Compound; Space group; Case; experiment; Functional; Remark; Result
Ga; R3̄m; -; Ga (Cmcm): volume = 18.68 Å³/atom (257 K, diffraction); MACE-MPA-0 (machine-learned potential); -; volume 23 Å³/atom
Yb₃Ag₂HgGe₃; Imm2; -; -; HSE12s; -; density of states within about 0.4 eV of the Fermi level 0.457 states/eV per atom
BaHfBi₂O₈; C2/m; -; -; mBEEF; -; mean electron mass 0.36 m_e
ZnO; P3m1; +3.6% biaxial strain in the (0001) plane, other dimensions held; unstrained ZnO (hexagonal, P63mc): refractive index = 2.02 (anisotropic); r²SCAN; -; "onset of strong absorption (10 per μm) 2.856 eV; reflectance at 589 nm 12.85 %; refractive index at 589 nm 2.052; extinction coefficient at 589 nm 0.322; refractive index at 193 nm 2.009; extinction coefficient at 193 nm 0.517"
BiTlF₆; Fm3̄m; -; -; GGA-PBEsol; -; hole mass (harmonic mean over directions) 0.726 m_e
Ta₃Mo₅; Imm2; -; -; PET-OMAD-S (machine-learned potential); -; energy of formation -0.1 eV/atom
ordered HgSe₀.₅Te₀.₅; R3m; -; -; Stillinger-Weber (force field); -; volume 31 Å³/atom
CuCo3; P-6m2; -; -; GGA-PBEsol; -; "density 9.417 g/cm³; mean distance to the nearest neighbour 2.425 Å; lattice constant a 2.461 Å; lattice constant c 8.079 Å; mean distance from the Cu site to its 12 nearest neighbours 2.494 Å"
Ba₂CaF₆; I4/mmm; -; -; r²SCAN; -; volume 17 Å³/atom
CaIr₂In₇; I4/mmm; -; -; MS-PBEl; -; density of states within about 0.2 eV of the Fermi level 0.541 states/eV per atom
TiAu₂Zn; P4/mmm; -; -; r²SCAN; -; net moment 0.3 μB/atom
CdHg₇S₆Se₂; P3m1; -; -; Stillinger-Weber (force field); without LO-TO splitting; top optical phonon 363 cm-1